At the GGA-PBEsol level, CuGaSeS (I212121) shows a V/N of 20 Å^3/atom.
At the rSCAN level, InGa3Sb2 (P-3m1, trigonal) shows a V/N of 24 Å^3/atom.
According to r²SCAN, BaSi (Cmcm) has a V/N of 32 Å^3/atom. Measurements on it find a volume of 30.97 Å³/atom (diffraction).
According to r²SCAN, CdGa4Bi4Te (R3m, rhombohedral) has a V/N of 33 Å^3/atom.